CdAgSbS4 in I-4, same cell size and shape as AgCdPS4 by hybrid DFT (HSE06) → theoretical smallest valence-to-conduction band gap at the same k-point 2.447 eV, directionally averaged hole effective mass (harmonic mean) 0.887 m₀
Al4Cu2Rh in Cmmm by DFT (r2SCAN) → N(E) within ~0.2 eV of E_F 0.228 states/eV per atom
Al2Ca6O in Fm-3m, same cell size and shape as Ca6In2O by DFT (r2SCAN) → N(E) within ~0.2 eV of E_F 1.011 states/eV per atom, C11 27.50 GPa, C12 37.38 GPa, C44 34.06 GPa
Ga3Al4P6As in R3m by DFT (r2SCAN) → cell volume per atom 20.7 A^3/atom
Fe2Y4Cd3 in P2/m, spin-paired calculation by DFT (PBEsol) → cell volume per atom 21.9 A^3/atom
Hg2Cd2S3Se in Pm, -1.5% equibiaxial strain in (010) by PBEsol0 → theoretical smallest valence-to-conduction band gap at the same k-point 1.524 eV
PdTa4 in I4/m by MACE-MPA-0 (machine-learned potential) → E_form -0.08 eV/atom
Ni6Sc4SiGe in P-3m1, +0.8% uniaxial strain parallel to [11-20] by DFT (r2SCAN) → N(E) within ~0.4 eV of E_F 0.568 states/eV per atom, strain-induced change in total energy 0.654 meV per atom, uniaxial stress (tension positive) 1.860 GPa
Mo3TaS8 in Imm2, 3 GPa by r2SCAN+D3(BJ) → cell volume per atom 17.1 A^3/atom
PbP2O6F2 in P-3 by SevenNet-0+D3(BJ) (machine-learned potential) (remark: doubtful: it relaxed to a cell whose proportions differ from the given one's by over 8%) → isotropic shear modulus μ (Hill approximation) 10.58 GPa, Young's modulus (Voigt–Reuss–Hill average) 24.66 GPa, C11 52.45 GPa, C12 9.79 GPa, C13 4.10 GPa, C33 8.60 GPa
HfFe4Al8 in I4/mmm, at 5 GPa by HISS → magnetic moment per atom 0.66 μ_B/atom
Ca3Sc2O7 in I4/mmm, on the lattice of Ba3Sc2O7 by DFT (r2SCAN) (remark: doubtful: the average over energy may be far from the value at the Fermi level itself, and can even change the other way) → N(E) within ~0.4 eV of E_F 0.949 states/eV per atom
Ga8Te5Se3 in Pm, Pm configuration, 36% heteroatomic pairs by B3PW91 → theoretical band gap E_g 1.53 eV
V2MgO4 in Cmcm, ferromagnetic by DFT (r2SCAN) → cell volume per atom 9.6 A^3/atom [experiment: V2MgO4 (Fd-3m): volume = 10.66 Å³/atom (diffraction)]
CuCo2Nb3 in P4/mmm by DFT (PBEsol) → cell volume per atom 13.9 A^3/atom
ZnK2S2 in Ibam by DFT (r2SCAN) → E_form -1.27 eV/atom